DFT results

According to LDA+U, Li2Co3F8 (space group No. 166) has a magnetization M of 0.69 μB per atom.
According to Stillinger-Weber (force field), hexagonal CdS (-1% (0001) biaxial strain) has an average volume per atom of 24.5 Å³ per atom. In experiments on unstrained CdS (P63mc), the volume is 25.12 Å³/atom (diffraction).
According to DFT-PBEsol, TaSi2Ge3 (space group P3m1) has a DOS near E_F (about ±0.2 eV) of 0.637 states/eV per atom.
According to PBE+U, Li6NiV2F18 (space group No. 12) has an average volume per atom of 11.8 Å³ per atom.